First-principles data

At the r²SCAN level, a (001) slab of Na2Ti2O5 in C2/m, No. 12 shows a surface energy per unit area of 0.44 J/m2.
At the r²SCAN level, Sc4MgIn3 in Pmma, No. 51 shows a modulus of elasticity in shear of 39 GPa and an E of 99 GPa.
At the HSE level, Mg3WO6 in R-3, No. 148 shows a formation energy from the elements of -2.57 eV atom⁻¹.
According to r²SCAN, NiTaO4 in I41md, No. 109 has a formation energy from the elements of -2.20 eV atom⁻¹.
According to r²SCAN+rVV10, La2MgZrO6 in P21/c has a magnetic moment per atom of 0.00 μB/atom.
According to r²SCAN+rVV10, CsCd4P3 in P4/mmm has a phononic thermal conductivity κ_ph parallel to the crystallographic a axis at 300 K from the BTE at the r2SCAN level of 1.79 W m-1 K-1, a κ_ph(300 K) parallel to b from the Peierls–Boltzmann equation at the r²SCAN level of 1.79 W m-1 K-1, a lattice contribution to the c-axis thermal conductivity at 300 K from Boltzmann transport theory at the r2SCAN level of 0.64 W m-1 K-1, a Λ at κ_cum/κ_L = 0.5 (r2SCAN phonon BTE, 300 K) of 10.7 nm, a κ_L (avg., isotopically pure, 300 K, r2SCAN-BTE) of 1.41 W m-1 K-1 and a proportion of heat-carrying phonon scattering due to four-phonon interactions in an r2SCAN BTE calculation at 300 K of 17.7 %.
At the r²SCAN, with independent particles level, Zr5Te6 in P-3m1, No. 164 shows an extinction coefficient k of the film at 365 nm of 1.46 and a film refractive index at 365 nm of 2.57.
According to r²SCAN, Y3Au7Ga4 in C2/m, No. 12 has a bulk modulus B_0 of 113 GPa.
At the r²SCAN+U level, CrNbO4 in C2/m, No. 12 shows a modulus of elasticity in shear of 57 GPa and an E of 153 GPa. In experiments on CrNbO4 (alloy, P42/mnm), the shear modulus is 100 GPa and the Young's modulus is 253 GPa.
At the r²SCAN+rVV10 level, NdTh in R-3m, No. 166 shows a formation energy from the elements of 0.05 eV atom⁻¹.
According to r²SCAN+rVV10, a (1-20) slab of Y4Zr3O12 in P-1, No. 2 has a surface energy per unit area of 1.27 J/m2.
According to an optimally tuned hybrid (PBE-based), Cu2HgSiSe3S in Cm, No. 8 has a tuned fraction of short-range exact exchange of 27.3 % and a second central moment of the Wannier function used in the tuning procedure of 0.66 Å².
According to r²SCAN, Ba2MoO4 in I4/mmm, No. 139 has a formation energy from the elements of -2.71 eV atom⁻¹.
At the r²SCAN level, K2ThMo3O12 in C2/c, No. 15 shows a largest principal value of the r2SCAN BTE lattice thermal conductivity tensor at 300 K of 1.44 W m-1 K-1 and a r2SCAN isotope effect P = (κ_pure − κ_nat)/κ_nat on the lattice thermal conductivity at 300 K of 0.4 %.
According to harmonic phonons in HSE06 (as a correction to r²SCAN's), byströmite (MgSb2O6) (element: O) has a 1D u_rms (O, 0 K, HSE06) of 0.0517 angstrom and a 1D u_rms (O, 298 K, HSE06) of 0.07 angstrom.
According to r²SCAN+rVV10, Tl2ThTe3 in C2/m, No. 12 has a magnetic moment per atom of 0.00 μB/atom.